DFT results

compound; symmetry; theory; result; experimental value
ordered HgAl0.5Ga1.5Se2; Cm; PBEsol; formation energy per atom -0.42 eV/atom; -
CuSe2; P63/mmc; rev-vdW-DF2; volume per atom 21.4 Å³ per atom; CuSe2 (Pnnm): volume = 20.40 Å³/atom (diffraction)
ordered KNaSe0.5Te0.5; P4mm; MS-PBEl; electron effective mass 0.28 mₑ; -
LaAgO; P4/nmm; r2SCAN; volume per atom 21.4 Å³ per atom; -